DFT results

Task: estimate the r²SCAN result for K6 Se4 Zn1 (P6_3mc, No. 186) (-1.5% biaxial strain in the (0001) plane).
Answer: lattice strain perpendicular to the (0001) planes 1.595 %

Q: What does GGA-PBEsol give for O4 Si1 Ti1 (F-43m, No. 216)?
A: The polycrystalline Poisson's ratio ν (Hill average) is 0.396, the polycrystalline longitudinal sound velocity is 8.946 km s⁻¹, the transverse elastic wave velocity in the polycrystal is 3.713 km s⁻¹ and the Debye temperature from elastic constants is 457.3 K.

Q: What does GGA-PBEsol give for Ba1 O12 P4 Sr1 (P2/m, No. 10)?
A: The theoretical density is 4.362 g cm⁻³, the ⟨dNN⟩ is 1.812 Å, the unit-cell parameter a is 4.585 Å, the cell parameter along the b axis is 7.944 Å, the c-axis length is 5.652 Å and the β (conventional cell) is 90.13 degrees.

Task: estimate the rev-vdW-DF2 result for Fe2OSeI2 (P4mm).
Answer: calculated band-gap energy 0.00 eV

Task: estimate the GGA-PBE result for Cd1 Hg1 Te3 Zn1 (P3m1, No. 156).
Answer: unit-cell parameter a 4.587 Å, c-axis length 11.26 Å, theoretical density 6.163 g cm⁻³, ⟨dNN⟩ 2.774 Å, shortest center-to-vertex distance in the Te coordination polyhedron 2.675 Å and maximum first-shell Te–neighbour separation r_max 2.866 Å

Q: What does GGA-PBEsol give for Al5 B1 P6 (Cm, No. 8)?
A: The calculated band-gap energy is 1.10 eV.

Q: What does CHGNet 0.3.0 (machine-learned potential) give for SnZnSi2O6 (C2/c) (+2.25% biaxial strain in the (100) plane, other dimensions held)?
A: The energy relative to the unstrained structure is 5.546 meV atom⁻¹ and the average of the two in-plane principal stresses (tension taken as positive) is 2.667 GPa.

Q: What does GFN1-xTB (tight binding) give for Ga8SnGeO16 (P-1) (-3% biaxial strain in the (010) plane) (remark: doubtful: it relaxed to a cell whose proportions differ from the given one's by over 8%)?
A: The energy relative to the unstrained structure is 9.903 meV atom⁻¹ and the average of the two in-plane principal stresses (tension taken as positive) is -1.652 GPa.

Task: estimate the GGA-PBE result for Al1 As2 Ga3 P2 (Pm, No. 6) (+0.8% biaxial strain in the (001) plane).
Answer: volume per atom 22.5 Å³ per atom

Q: What does PET-MAD-S 1.6+D3(BJ) (machine-learned potential) give for Br2 F1 Na1 (P4/mmm, No. 123)?
A: The volume per atom is 23.2 Å³ per atom.

Q: What does PBE0 give for Ba2GdSbO6 double perovskite?
A: The max. atomic spin moment ms is 6.835 Bohr magnetons.

Task: estimate the rigid-ion Morse (force field) result for Mg3 O5 Zn2 (C2/m, No. 12) (+1.6% biaxial strain in the (001) plane).
Answer: energy relative to the unstrained structure 4.913 meV atom⁻¹ and average of the two in-plane principal stresses (tension taken as positive) 5.076 GPa

Task: estimate the RPBE result for In1 O3 Sc1 (R3c, No. 161).
Answer: minimum optical phonon frequency ω_min at the Γ point (imaginary modes negative) 128.0 cm⁻¹

As measured, Ge (Fd-3m) has a shear modulus of 52 GPa (300 K), a Young's modulus of 131.6 GPa (isotropic aggregate from single-crystal elastic constants), a C11 of 129 GPa (cubic, single crystal, 298 K), a C12 of 48.3 GPa (diamond, 300 K), a C44 of 67.1 GPa (at room temperature, by ultrasonic waves, on a single crystal) and a Poisson's ratio of 0.28.
Task: estimate the GFN1-xTB (tight binding) result for diamond-cubic Ge (Fd-3m).
Answer: VRH shear modulus G 33.22 GPa, aggregate Young's modulus Y (VRH) 85.95 GPa, elastic modulus C11 104.3 GPa, elastic modulus C12 51.94 GPa, elastic modulus C44 38.95 GPa and polycrystalline Poisson's ratio ν (Hill average) 0.294

Q: What does r²SCAN give for HfCo2NiSi4 (Pm)?
A: The electronic density of states near the Fermi level (within about 0.2 eV) is 0.431 states/eV per atom.

Q: What does r²SCAN+D3(BJ) give for Mo1 Re1 S2 Se2 (P-6m2, No. 187)?
A: The unit-cell parameter a is 3.195 Å, the c-axis length is 12.70 Å, the theoretical density is 7.458 g cm⁻³, the ⟨dNN⟩ is 2.463 Å, the shortest center-to-vertex distance in the S coordination polyhedron is 2.409 Å and the maximum first-shell S–neighbour separation r_max is 2.409 Å.